{"formula": "ZrTaN2", "sg": "Pmma", "xc": "HSEsol+SOC", "average volume per atom [Å³ per atom]": 11}
{"formula": "Ti3YN4", "sg": "P63/mmc, No. 194", "xc": "DFT-r2SCAN", "average volume per atom [Å³ per atom]": 11}
{"formula": "L12 Pt3Y", "experiment": "volume = 16.84 Å³/atom (diffraction)", "xc": "DFT-PBEsol", "average volume per atom [Å³ per atom]": 17}
{"formula": "Mo4SeTe7", "sg": "P3m1, No. 156", "case": "-1.2% equibiaxial strain in (0001)", "xc": "r2SCAN+rVV10", "average volume per atom [Å³ per atom]": 25}